Calculated properties

[HSE06+D3(BJ)] beta-trigermanium tetranitride, Al on the Ge site, 1 in 12: theoretical widest gap in the density of states around EF = 2.478 eV, theoretical E_gap (HOMO-LUMO) = 0.000 eV, total magnetization of the cell = 1 Bohr magnetons, maximum local spin moment = 0.225 Bohr magnetons
[LDA] Ge2SSe (Pmc21), sheet, 3 layers (remark: doubtful): valence band maximum below the vacuum level = 5.03 eV [experiment: Ge2SSe (alloy, Pnma): ionisation energy = 5.6 eV (XPS)]
[GGA-PBE] HfCoNiSi2 (I-4m2): bulk elastic modulus = 177 GPa
[GGA-PBE] ordered Si₀.₅Sn₀.₅(110) (F4̄3m), 8.6 Å film, hydrogen-capped: γ (relative to bulk and molecular H₂) = 0.284 J m⁻²
[HSE] SrCaGe (Pnma): theoretical band gap = 0.84 eV
[r²SCAN] trivanadium tetrasulfide (V₃S₄) (P6₃/m), neutral vacant S site (6-fold site), 28-atom cell, S-rich: formation energy = 2.79 eV
[r²SCAN] GeSi₅ (P3m1) (remark: doubtful: it includes the strain energy of another functional's geometry): E_f = 0.01 eV/atom
[GGA-PBE] bcc elemental iron (Im3̄m): a = 2.829 Å, density ρ = 8.189 g/cc, average distance from each atom to its closest neighbor = 2.450 Å, average nearest-neighbor distance around Fe (CN = 8) = 2.450 Å [experiment: a = 2.866 Å (bcc, 293 K, high-purity iron), density = 7.874 g/cm³ (alpha)]